Benchmark for AuSe (C2/m)

Volume. In the lab it is 23.11 Å³/atom (diffraction). Calculations give 26.6 Å³/atom with r2SCAN+D4.